First-principles data

At the rVV10 level, Bi2Ag2O2SSe (space group P4mm, No. 99) shows a V/N of 19.3 Å³/atom. According to PBEsol, Pd4HfLu3 (space group Cm, No. 8) has a V/N of 19.7 Å³/atom. As measured, SnSe2 (P-3m1) has a volume of 25.73 Å³/atom (diffraction). According to rVV10, 1T-SnSe2 (space group P-3m1) has a V/N of 27.1 Å³/atom. According to HISS, PdLa2Mg2 (space group I4/mmm, No. 139) has a V/N of 28.0 Å³/atom. At the PBEsol level, Mn2C (space group I4/mcm, No. 140) shows a V/N of 8.3 Å³/atom. At the WC level, InMgBr2Cl (space group P4/mmm, No. 123) shows a V/N of 26.9 Å³/atom. According to PBEsol, Al2InP3 (space group I-4m2, No. 119) (under an applied pressure of 4 GPa) has a V/N of 21.0 Å³/atom. At the rMS-RPBEl level, YbCs2Cl4 (space group I4/mmm, No. 139) shows a V/N of 38.6 Å³/atom. According to HSEsol, AlCoRuHf (space group F-43m, No. 216) has a V/N of 13.9 Å³/atom. At the r²SCAN level, CdRb2F6 (space group Fm-3m, No. 225) shows a V/N of 17.6 Å³/atom. At the CAM-B3LYP level, CdCu2GeS2Se2 (space group Fmm2, No. 42) ((001) in-plane biaxial strain of -1.2%) shows a V/N of 21.8 Å³/atom. According to PET-OMAD-S (machine-learned potential), Hf6CNO (space group P312, No. 149) ([1-100] axis strained uniaxially by -3%) has a V/N of 14.9 Å³/atom. According to rVV10, Al2SrTe4 (space group I422, No. 97) ((001) in-plane biaxial strain of -2.25%) has a V/N of 32.8 Å³/atom. According to MACE-MPA-0+D3(BJ) (machine-learned potential), Zn3BeSe4 (space group P-4m2, No. 115) has a V/N of 21.2 Å³/atom. At the OFR2 level, LiZrSi (space group P-6m2, No. 187) shows a V/N of 15.9 Å³/atom. According to r²SCAN, AgPdZr (space group I4mm, No. 107) has a V/N of 18.0 Å³/atom. In experiments on InAs (F-43m), the volume is 27.79 Å³/atom (diffraction). At the r²SCAN level, InAs (space group Cmc2_1, No. 36) shows a V/N of 28.5 Å³/atom. At the PBEsol level, Si3C (space group R-3m, No. 166) shows a V/N of 14.4 Å³/atom. At the vdW-DF3-opt2 level, SnCd (space group Pm-3m, No. 221) shows a V/N of 25.0 Å³/atom. Measurements on unstrained GeO2 (P3121) find a volume of 13.54 Å³/atom (298 K, diffraction). At the r²SCAN level, alpha-quartz GeO2 ([1-100] axis strained uniaxially by +0.8%) shows a V/N of 13.6 Å³/atom. According to optPBE-vdW, ordered ScZn0.5Cd0.5Sn (space group Amm2, No. 38) has a V/N of 21.8 Å³/atom. Experimentally, MoNi3 (Pmmn) has a volume of 11.90 Å³/atom (diffraction). At the PBEsol level, D022 MoNi3 (space group I4/mmm) shows a V/N of 11.4 Å³/atom. According to r2SCAN+SOC, Sr2Ca2Zn2P2BiSb (space group Cm, No. 8) has a V/N of 26.9 Å³/atom. At the HSE06 level, Ti6N (space group P-31m, No. 162) ((0001) in-plane biaxial strain of +1%) shows a V/N of 15.4 Å³/atom.